Simulation summary

YN (space group P63/mmc) by GGA-PBEsol -> average volume per atom 16.8 Å3/atom [measured: YN (Fm-3m): volume = 14.65 Å³/atom (diffraction)]
monoclinic intermetallic Ta5Cu (space group #10) by PBEsol+SOC -> density of electronic states g(E) within roughly 0.4 eV on either side of the Fermi level 0.812 states/eV per atom
monoclinic K2PbHfTe4 (potassium lead hafnium telluride) (space group #10) by r²SCAN -> D_calc 5.725 g/cm3, average nearest-neighbor distance 3.111 Å, lattice parameter a 7.926 Å, b 4.404 Å, c-axis lattice parameter 8.448 Å, conventional unit-cell parameter β 106.6 deg
delafossite CoPdO2 (space group #166), at 2.5 gigapascals by LDA -> density of electronic states g(E) within roughly 0.2 eV on either side of the Fermi level 0.149 states/eV per atom
monoclinic Na3AgAu2C6 (sodium silver gold carbide) (space group #12) by r²SCAN -> directionally averaged hole effective mass (harmonic mean) 0.863 m0, frequency of the highest optical mode at Γ in the computed cell 2030 cm^-1, energy of mixing ΔE_mix (reference states: NaAgC2 and NaAuC2, both in space group P4/mmm) -2.418 meV atom⁻¹
tetragonal Zr2Pt2GaSb (zirconium platinum gallium antimonide) (space group #122) by TM -> calculated smallest valence-to-conduction band gap at the same k-point 1.003 eV
w-boron nitride, biaxially strained by +1% in the (11-20) plane by r²SCAN -> lattice parameter a 2.564 Å, c-axis lattice parameter 4.254 Å, D_calc 3.422 g/cm3, average nearest-neighbor distance 1.566 Å, shortest N–neighbor distance in the first coordination shell 1.566 Å, longest N bond length in the first coordination shell 1.594 Å [measured: unstrained BN (wurtzite, P63mc): a = 2.553, c = 4.228 Å (XRD), density = 3.48 g/cm³ (300 K)]
CaScTaIr2 (space group I-4m2) by HSE -> average volume per atom 20.9 Å3/atom
monoclinic PbPtO4 (lead platinum oxide) (space group #10) by LDA -> calculated band-gap energy 0.00 eV
tetragonal KMnSe2 (potassium manganese selenide) (space group #119) by PET-OMat-S (machine-learned potential) (remark: without LO-TO splitting) -> highest phonon wavenumber at q = 0 (without LO–TO splitting) 245 cm^-1
IrPt2 (space group Immm) by HSE -> calculated band-gap energy 0.00 eV
orthorhombic SrYAgSe3 (strontium yttrium silver selenide) (space group #63) by r²SCAN -> lattice parameter a 4.182 Å, b 13.82 Å, c-axis lattice parameter 10.71 Å, D_calc 5.596 g/cm3, average nearest-neighbor distance 2.743 Å
orthorhombic AlB3P2Sb2 (space group #35) by HSE -> modulus of rigidity (Hill average) 81.10 GPa, E_Hill 194.8 GPa, νH 0.201, calculated Vickers hardness (empirical relation) 12.25 GPa, aggregate compressional wave velocity VP 6.943 km/s, S-wave velocity of the polycrystalline material 4.248 km/s
rhombohedral Ga2O3 (gallium oxide) (space group #148) by r²SCAN -> calculated smallest valence-to-conduction band gap at the same k-point 3.661 eV [measured: Ga2O3 (β, C2/m): smallest direct gap = 4.9 eV (ARPES)]
tetragonal TbFe2B2 (terbium iron boride) (space group #139) by HSE12 -> calculated band-gap energy 0.00 eV
rhombohedral WLiNa2O3F3 (space group #146) by r²SCAN -> heat of formation -2.73 eV per atom